DFT results

When C5Si4Ta [#160] is calculated with PET-OMAD-S (machine-learned potential), the min. optical phonon freq. at Γ (imag. as negative) is 65.44 cm⁻¹.

When Cd5ZnS5Se [P3m1] is calculated with HSE06@PBE, the computed band gap is 1.54 eV.

We ran DFT-PBEsol on Br2CsIPb [#123] (-0.8% uniaxial strain along [110]) and found that its min. optical phonon freq. at Γ (imag. as negative) is -30.73 cm⁻¹.

When Al4P2AsSb [Cm] is calculated with DFT-r2SCAN, the bulk elastic modulus is 75 GPa.

We ran PBE+U on F6MnRbZn [#74] and found that its total magnetic moment per atom is 0.00 μB/atom.

We ran DFT (LDA) on CuGaS2 [R3m] and found that its total energy with respect to the I-42d structure is 159.9 meV/atom.

When O7P2Si [#176] (+1% biaxial strain in the (0001) plane) is calculated with HSE06@PBE, the computed Eg^dir is 8.045 eV.

We ran PET-OMat-S (machine-learned potential) on AlN8Sc4Y3 [#6] and found that its G_VRH is 114.3 GPa, its E_VRH is 277.9 GPa, its Poisson's ratio νH in the Hill approximation is 0.215, its longitudinal sound velocity vl (polycrystalline) is 8.050 km s⁻¹, its isotropic aggregate VS is 4.849 km s⁻¹ and its Debye temperature from elastic wave velocities is 687.9 K.

We ran DFT-PBE on AsGeI2K [#187] (at 1.5 GPa) and found that its volume per atom is 35.3 Å3/atom.

When InMn2NaTe4 [#121] (+4.5% uniaxial strain along [110]) is calculated with DFT-PBE, the volume per atom is 35.0 Å3/atom.

We ran DFT-PBE on CoPdPt [P3m1] and found that its computed band gap is 0.00 eV.

When AlGaIn2O6 [#146] is calculated with HSE06@PBE, the computed Eg^dir is 3.807 eV.

We ran r2SCAN0 on O6Si2Ti [#21] and found that its computed band gap is 6.94 eV.

When zinc-blende AsB (+1.12% shear strain between [110] and [001]) is calculated with DFT-HSE06, the computed band gap is 1.86 eV. Experiment gives unstrained AsB (cubic (zinc blende), F-43m) a band gap of 1.82 eV (single crystal, 300 K, UV-visible absorption).

We ran DFT-PBE on cubic O3SrTi [#221] and found that its G_VRH is 108.8 GPa, its E_VRH is 269.1 GPa, its C11 is 315.5 GPa, its C12 is 98.44 GPa and its C44 is 108.9 GPa. Measurements on O3SrTi (Pm-3m) find a shear modulus of 116.78 GPa (perovskite, 298 K, Hill average of single-crystal elastic constants, ultrasonic pulse), a Young's modulus of 285 GPa, a C11 of 311.6 GPa (cubic perovskite, single crystal, 295 K, resonant ultrasound spectroscopy), a C12 of 102.7 GPa (cubic, single crystal, 298 K) and a C44 of 122 GPa (cubic perovskite, single crystal, 300 K, resonant ultrasound spectroscopy).

When D023 Al3Hf [#139] (at 10 GPa) is calculated with DFT-PBE, the computed band gap is 0.00 eV. In experiments on Al3Hf (I4/mmm) at ambient pressure, the band gap is 0 eV (metallic, no gap).